Simulation summary

At the derived from the RPA on formation and cohesion (on r2SCAN's orbitals) level, Al2O5Pb (Cmcm, no. 63) shows a RPA formation energy per O atom of -3.77 eV.
According to r2SCAN+rVV10, Ca4NH5 (R-3m) has a volume per atom of 13.1 Å³ per atom.
According to HSE06 hybrid DFT, Cl8Li2Mg3 (R-3m, no. 166) has a calculated E_g^dir of 6.55 eV.
At the r2SCAN meta-GGA level, the (01-14) surface plane of Co6GeMn5 (P-3m1, no. 164) shows a work function of 4.42 eV.
According to r2SCAN+rVV10, AgO2Pd (P2/m, no. 10) has a calculated E_g^dir of 0.90 eV.
At the r2SCAN meta-GGA level, Zr5CdPb3 (P63/mcm) shows a G of 56 GPa and an elastic modulus (E) of 143 GPa.
According to HSE06 hybrid DFT, AcAs (Fm-3m, no. 225) has a calculated E_gap of 0.44 eV.
According to r2SCAN+rVV10, La4GaTe3 (P2/c) has a ΔH_f of -1.57 eV/atom.
At the AFQMC on cohesion (against r2SCAN+rVV10) level, GeSe2Sn (Pmc21, no. 26) shows a ΔE_coh (AFQMC − DFT) of -0.07 eV/atom.
According to r2SCAN meta-GGA, orthorhombic CaHfO3 (Pnma, no. 62) has a volume per atom of 12.7 Å³ per atom.
At the DD-RSH-CAM level, Ca4N2S (Cmcm, no. 63) shows a calculated E_gap of 2.30 eV.
At the r2SCAN meta-GGA level, Pt2Si3 (P63/mmc) shows a ΔH_f of -0.54 eV/atom.
According to r2SCAN meta-GGA, rock-salt InP has a G of 42 GPa and an elastic modulus (E) of 109 GPa. When InP (F-43m) is measured, the shear modulus is 34 GPa and the Young's modulus is 95 GPa (polycrystal).
At the r2SCAN+rVV10 level, AsGa shows a bulk modulus B_0 of 75 GPa. As measured, it has a bulk modulus of 75.5 GPa.
According to r2SCAN meta-GGA, CoB (Pnma) has a bulk modulus B_0 of 327 GPa.
According to HSE06 hybrid DFT, CGa3N3Si (Pmn21, no. 31) has a calculated E_gap of 3.47 eV.
According to r2SCAN meta-GGA, the (0001) surface of CoRuGa (P63/mmc) has a γ_surf of 1.24 J/m2.
According to r2SCAN meta-GGA, Cl2CsLi (P4/nmm, no. 129) has a bulk modulus B_0 of 20 GPa.
According to r2SCAN+rVV10, the (121) surface plane of AuI4In (I-4, no. 82) (remark: perhaps lowered by a distortion) has a γ_surf of 0.18 J/m2.
At the r2SCAN meta-GGA level, HfNi4P2 (P42/mnm, no. 136) shows a G of 87 GPa and an elastic modulus (E) of 230 GPa.
According to r2SCAN meta-GGA, Pd4SiSr (Pnma, no. 62) has a bulk modulus B_0 of 101 GPa.
At the HSE06 hybrid DFT level, rock-salt RbBr (Fm-3m) shows a calculated E_g^dir of 5.44 eV. As measured, RbBr (Fm-3m) has a band gap of 7.2 eV.
At the PBEsol+DMFT at 600 K with a fixed double counting level, Ca5Cu6O12 (P2/c) (double counting: fixed, bands: pbesol, kelvin: 600) shows a magnetic-ion PDOS normalized to the total DOS at the poorer DMFT gap edge (0 when the gap is absent or determined by a wide band) of 0.00 %.
According to r2SCAN+U, MnZrO3 (R-3) has a bulk modulus B_0 of 156 GPa.